Calculated properties

Calculations on orthorhombic perovskite CaZrO3 with optB86b-vdW yield a volume of 12.9 Å³/atom. As measured, CaZrO3 (Pnma) has a volume of 12.87 Å³/atom (diffraction).
With r2SCAN-L, we obtain for SrCd2Sb2 (P-3m1) a volume of 31.0 Å³/atom. Measurements on it find a volume of 30.04 Å³/atom (diffraction).
Calculations on kagome Fe3Sn2 (R-3m) with r2SCAN+D3 yield a volume of 16.1 Å³/atom.
With RPBE, we obtain for skutterudite CeFe4P12 a volume of 14.1 Å³/atom.